DFT results

With GGA-PBE, we obtain for O3-NaTiO2 (R-3m) a length of lattice vector a of 2.999 angstrom and a c-axis length of 16.61 angstrom. Measurements on it find a = 3.037, c = 16.26 Å (powder XRD).